First-principles data

Within hybrid DFT (HSE06), Cu2B2S3Se (C2) is found to have a computed largest eigenvalue gap in the neighborhood of the Fermi level of 2.559 eV and a computed energy of the lowest unoccupied state relative to the highest occupied state of 2.559 eV.
Within HLE17, Mg3CdZn4O8 (C2) is found to have a computed largest eigenvalue gap in the neighborhood of the Fermi level of 3.029 eV and a computed energy of the lowest unoccupied state relative to the highest occupied state of 3.029 eV.
Within hybrid DFT (HSE06), sulfur-site selenium (Se(S)) in MgZn3STe3 (Amm2) (1/4 substitution) is found to have a computed largest eigenvalue gap in the neighborhood of the Fermi level of 1.472 eV and a computed energy of the lowest unoccupied state relative to the highest occupied state of 1.472 eV.
Within r²SCAN+rVV10, the neutral oxygen vacancy (V(O)) in PbO (I4/m) (24-atom simulation cell) is found to have a computed largest eigenvalue gap in the neighborhood of the Fermi level of 0.873 eV and a computed energy of the lowest unoccupied state relative to the highest occupied state of 0.674 eV. Experimentally, undoped PbO (phase not stated) has a band gap of 2.8 eV.
Within DD-RSH-CAM, zinc-site cadmium (Cd(Zn)) in Mg2ZnAs2 (P3m1) (1/6 substitution) is found to have a computed largest eigenvalue gap in the neighborhood of the Fermi level of 1.074 eV and a computed energy of the lowest unoccupied state relative to the highest occupied state of 1.074 eV.
Within hybrid DFT (HSE06), AgInSiSe4 (I-4) is found to have a computed largest eigenvalue gap in the neighborhood of the Fermi level of 2.259 eV and a computed energy of the lowest unoccupied state relative to the highest occupied state of 2.259 eV.
Fe substituting for Cu in H6Cu3ZnO6Cl2 (P-3m1) (1 in 6) was studied in HISS (remark: doubtful), where its computed largest eigenvalue gap in the neighborhood of the Fermi level equals 2.879 eV.
Within hybrid DFT (HSE06), Sb substituting for As (next to 4 Ga) in InGa2As3 (P31m) (1 in 18) is found to have a computed largest eigenvalue gap in the neighborhood of the Fermi level of 0.722 eV and a computed energy of the lowest unoccupied state relative to the highest occupied state of 0.722 eV.
Within DD-r²SCANH, RbIn5S8 (C2/m) is found to have a computed largest eigenvalue gap in the neighborhood of the Fermi level of 2.705 eV and a computed energy of the lowest unoccupied state relative to the highest occupied state of 2.705 eV.
Sulfur-site phosphorus (P(S)) (site 2 of 3) in La3CuGeS7 (P6_3) (1/14 substitution) was studied in hybrid DFT (HSE06), where its computed largest eigenvalue gap in the neighborhood of the Fermi level equals 1.240 eV, its computed energy of the lowest unoccupied state relative to the highest occupied state equals 0.714 eV, its net spin magnetisation per cell equals 1 μ_B and its largest on-site spin moment equals 0.265 μ_B. As measured, undoped La3CuGeS7 (P63) has a band gap of 2.57 eV.
Within hybrid DFT (HSE06), oxygen-site arsenic (As(O)) in B1 BaO (1/16 substitution) is found to have a computed largest eigenvalue gap in the neighborhood of the Fermi level of 1.903 eV, a computed energy of the lowest unoccupied state relative to the highest occupied state of 0.000 eV, a net spin magnetisation per cell of 1 μ_B and a largest on-site spin moment of 0.351 μ_B. Experiment gives undoped BaO (NaCl structure, Fm-3m) a band gap of 3.98 eV (2 K, direct, at X).
A neutral Sn-on-Cd antisite in CdSnO3 (R3c) (40-atom cell) was studied in hybrid DFT (HSE06), where its computed largest eigenvalue gap in the neighborhood of the Fermi level equals 1.565 eV and its computed energy of the lowest unoccupied state relative to the highest occupied state equals 1.056 eV. In experiments on undoped CdSnO3 (Pnma), the band gap is 3.0 eV (powder).
Silicon-site ruthenium (Ru(Si)) in beta-Y2Si2O7 (1/6 substitution) was studied in HISS, where its computed largest eigenvalue gap in the neighborhood of the Fermi level equals 4.146 eV and its computed energy of the lowest unoccupied state relative to the highest occupied state equals 4.146 eV.
Selenium-site chlorine (Cl(Se)) in Cd4SSeTe2 (I-42m) (1/4 substitution) was studied in PBEsol+D3(BJ), where its computed largest eigenvalue gap in the neighborhood of the Fermi level equals 0.369 eV and its computed energy of the lowest unoccupied state relative to the highest occupied state equals 0.000 eV.
Within DFT (r2SCAN), Cl substituting for As in zinc-blende AlAs (F-43m) (1 in 27) is found to have a computed largest eigenvalue gap in the neighborhood of the Fermi level of 1.673 eV and a computed energy of the lowest unoccupied state relative to the highest occupied state of 0.015 eV. As measured, undoped AlAs (F-43m) has a band gap of 2.16 eV.
Within DFT (PBEsol), Cr2TiO4 (C2/c) (remark: doubtful: it relaxed to a cell whose proportions differ from the given one's by over 8%) is found to have a computed largest eigenvalue gap in the neighborhood of the Fermi level of 0.616 eV and a computed energy of the lowest unoccupied state relative to the highest occupied state of 0.616 eV.